When Rb3LaCl6 (space group C2/m) is calculated with optB88-vdW, the volume per atom is 36.6 Å^3/atom.
When SnBr2 (space group C2/m, No. 12) is calculated with DD-PBE0+SOC, the calculated E_g (direct) is 2.895 eV. As measured, SnBr2 (Pnma) has a band gap of 3.4 eV (powder, 300 K, diffuse reflectance).
We ran r2SCAN on Zr2BiSb (space group R3m, No. 160) and found that its lattice parameter a is 4.087 Å, its unit-cell edge length c is 21.40 Å, its mass per unit volume is 8.256 g/cc, its average distance from each atom to its closest neighbor is 2.910 Å, its minimum first-shell distance around Zr is 2.861 Å and its longest Zr–neighbour distance in the first coordination sphere is 3.065 Å.
We ran r2SCAN+rVV10 on Ti2CrH2 (space group I4/mmm) and found that its volume per atom is 9.8 Å^3/atom.
When LiAlCl4 (space group I-4, No. 82) is calculated with HSE06, the mass per unit volume is 1.658 g/cc, the average distance from each atom to its closest neighbor is 2.188 Å, the lattice parameter a is 5.954 Å, the unit-cell edge length c is 9.929 Å and the mean bond length between the Li site and its 4 nearest neighbours is 2.392 Å.
We ran GLLB-SC on Zn6SeTe5 (space group P3m1, No. 156) and found that its direction-averaged hole mass m_h (harmonic mean) is 0.258 m_0.
We ran optB88-vdW on MoW2RuCN (space group Imm2, No. 44) (remark: doubtful: it includes the strain energy of another functional's geometry) and found that its mixing energy relative to Mo3RuCN and W3RuCN in the Imm2 structure is 3.481 meV/atom.
When Hg2Cd3 (space group C2/m) is calculated with PBEsol, the mean density of states in a window of roughly ±0.2 eV centred on E_F is 0.298 states/eV per atom.